{"formula": "ordered Cu2CdSiTe1.5S2.5", "sg": "Pm, monoclinic", "xc": "DFT-r2SCAN", "mean atomic volume [Å^3/atom]": 22.2}
{"formula": "CoSbTe", "sg": "P21/c, monoclinic", "xc": "MACE-MPA-0 (machine-learned potential)", "mean atomic volume [Å^3/atom]": 21.2}
{"formula": "Sc6ZnTe2", "sg": "P-62m, hexagonal", "xc": "PET-OMat-S (machine-learned potential)", "mean atomic volume [Å^3/atom]": 22.6}
{"formula": "Y4PdCu2Zn", "sg": "R-3m, rhombohedral", "xc": "SevenNet-l3i5 (machine-learned potential)", "mean atomic volume [Å^3/atom]": 21.8}
{"formula": "MgZr6Sn", "sg": "P-6m2, hexagonal", "xc": "SCAN+rVV10", "mean atomic volume [Å^3/atom]": 22.1}
{"formula": "Fe4NiAl5", "sg": "P4/mmm", "xc": "EAM (force field)", "mean atomic volume [Å^3/atom]": 13.4}
{"formula": "Pt6CuNi3Al6", "sg": "I4mm, tetragonal", "xc": "PET-OMat-S (machine-learned potential)", "mean atomic volume [Å^3/atom]": 14.1}
{"formula": "Y3Bi2S", "sg": "P-3m1, trigonal", "xc": "DFT-r2SCAN", "mean atomic volume [Å^3/atom]": 27.8}
{"formula": "SrIrIn4", "sg": "Pmma, orthorhombic", "xc": "DFT-PBEsol", "mean atomic volume [Å^3/atom]": 23.6}
{"formula": "Fe3Al2Ge", "sg": "P63/mmc, hexagonal", "xc": "SevenNet-0 (machine-learned potential)", "mean atomic volume [Å^3/atom]": 13.0}
{"formula": "Ir2AuSi2", "sg": "I4/mmm", "xc": "DFT-PBEsol", "mean atomic volume [Å^3/atom]": 15.1}
{"formula": "Ti3Pt2Ni", "sg": "P21/m, monoclinic", "xc": "EAM (force field)", "remark": "doubtful: it relaxed to a cell whose proportions differ from the given one's by over 8%", "mean atomic volume [Å^3/atom]": 15.4}
{"formula": "In3Al3S2Te4", "sg": "Cm", "xc": "rev-vdW-DF2", "mean atomic volume [Å^3/atom]": 31.0}
{"formula": "Sc2Rh4ZnGa", "sg": "P4/mmm, tetragonal", "xc": "PET-MAD-S 1.6 (machine-learned potential)", "mean atomic volume [Å^3/atom]": 14.8}
{"formula": "ordered Ag2Si0.75Ge0.25S3", "sg": "P1, triclinic", "xc": "DFT-PBEsol", "mean atomic volume [Å^3/atom]": 20.7}
{"formula": "ZnAl2O4", "sg": "Cmcm, orthorhombic", "xc": "DFT-r2SCAN", "mean atomic volume [Å^3/atom]": 8.6, "observed": "ZnAl2O4 (Fd-3m): volume = 9.46 Å³/atom (diffraction)"}
{"formula": "In2GaBNP3", "sg": "P1", "xc": "DFT-r2SCAN", "mean atomic volume [Å^3/atom]": 17.6}
{"formula": "Ni2AlGe3", "sg": "C2221, orthorhombic", "xc": "DFT-PBEsol", "mean atomic volume [Å^3/atom]": 14.2}
{"formula": "Cs2BaI4", "sg": "C2/m, monoclinic", "xc": "DFT-r2SCAN", "mean atomic volume [Å^3/atom]": 53.4}
{"formula": "Sc2InN3", "sg": "I4/mmm, tetragonal", "xc": "DFT (LDA)", "mean atomic volume [Å^3/atom]": 11.4}
{"formula": "ordered Ti3Te0.5Se0.5", "sg": "Pm-3, cubic", "xc": "DFT-PBEsol", "mean atomic volume [Å^3/atom]": 16.1}
{"formula": "Ni3PtSi4", "sg": "Pm, monoclinic", "xc": "DFT-PBEsol", "mean atomic volume [Å^3/atom]": 12.6}
{"formula": "Rh5AgIn4", "sg": "P4/mmm, tetragonal", "xc": "MACE-MPA-0 (machine-learned potential)", "mean atomic volume [Å^3/atom]": 16.9}
{"formula": "BaLa3Sr4Zn2", "sg": "Amm2, orthorhombic", "xc": "DFT-r2SCAN", "mean atomic volume [Å^3/atom]": 42.1}
{"formula": "Pb2Ta15O32", "sg": "R-3, rhombohedral", "xc": "vdW-DF3-opt2", "mean atomic volume [Å^3/atom]": 12.7}
{"formula": "BaAgPdZn2", "sg": "F222, orthorhombic", "xc": "DFT-HSE06", "mean atomic volume [Å^3/atom]": 22.8}
{"formula": "MgLaAgSi2", "sg": "I-4m2, tetragonal", "xc": "DFT-PBEsol", "mean atomic volume [Å^3/atom]": 19.8}
{"formula": "Rh", "sg": "R-3m, rhombohedral", "xc": "PET-MAD-S 1.6 (machine-learned potential)", "mean atomic volume [Å^3/atom]": 13.8, "observed": "Rh (Fm-3m): volume = 13.75 Å³/atom (diffraction)"}
{"formula": "CsMgBi", "sg": "P4/nmm", "xc": "DFT-r2SCAN", "mean atomic volume [Å^3/atom]": 38.6}
{"formula": "TaNbO5", "sg": "Pmc21", "xc": "DFT-r2SCAN", "mean atomic volume [Å^3/atom]": 17.2}
{"formula": "Sr3RuSb2O6", "sg": "P-3m1", "xc": "DFT-r2SCAN", "mean atomic volume [Å^3/atom]": 15.4}
{"formula": "ordered Sr2SnSb0.5P1.5", "sg": "Cm, monoclinic", "xc": "DFT-HSE06", "mean atomic volume [Å^3/atom]": 29.3}